According to rSCAN, B2 MgY has a volume of 27.6 Å³/atom. Measurements on MgY (Pm-3m) find a volume of 27.65 Å³/atom (diffraction). At the LDA level, TaOs₂Al (space group Fm3̄m) shows a lowest optical phonon at the zone centre (negative if imaginary) of 163.6 cm⁻¹. At the r2SCAN level, orthorhombic WSnO₄ (-2.4% biaxial strain in the (010) plane) shows a longest distance from Sn to its first shell of neighbours of 2.353 Å and a strain normal to the (010) plane of 1.336 %. According to MS2, Ba3Hf2SnO9 (space group Cmmm) (at 10 GPa) has an electron effective mass of 0.76 m_e. According to PBEsol, ordered InP₀.₅As₀.₅ (space group P4̄m2) (+2.25% uniaxial strain along [001]) has an energy relative to the unstrained cell of 2.118 meV/atom and a uniaxial stress, positive in tension of 1.150 GPa. At the HSE06@PBE level, LiNbO₃ (space group C2/m) shows a calculated smallest direct gap of 5.723 eV. In the lab, LiNbO3 (R3c) shows a smallest direct gap of 3.9 eV (single crystal, 298 K, direct transition). At the PBEsol level, RhPt₂ (space group P3̄m1) shows a density of states within about 0.2 eV of the Fermi level of 1.805 states/eV per atom, a mean Fermi velocity of 3.728 10⁵ m/s, a Drude plasma energy (mean over directions) of 8.180 eV, a Drude plasma energy (in the basal plane) of 8.296 eV, a Drude plasma energy (along c) of 7.941 eV and a resistivity times mean free path, ρλ (mean over directions) of 3.553 10⁻¹⁶ Ω m². At the PBE level, ordered ScTe₀.₅Se₀.₅ (space group R3̄m) shows a calculated band gap of 0.00 eV. According to LDA, Al₂B₂N₃Sb (space group P3m1) (remark: doubtful: it includes the strain energy of another functional's geometry) has a formation energy of -0.76 eV/atom. At the PBE level, GaAl₂PAs₂ (space group Imm2) shows a volume of 22.6 Å³/atom. At the GFN1-xTB (tight binding) level, Ge2SiC (space group P-4m2) (-1% biaxial strain in the (100) plane) shows a volume of 17.8 Å³/atom. According to PBE+D3(BJ), ScTaCl₈ (space group P2) (-1% biaxial strain in the (001) plane) has a static dielectric constant of 6.6.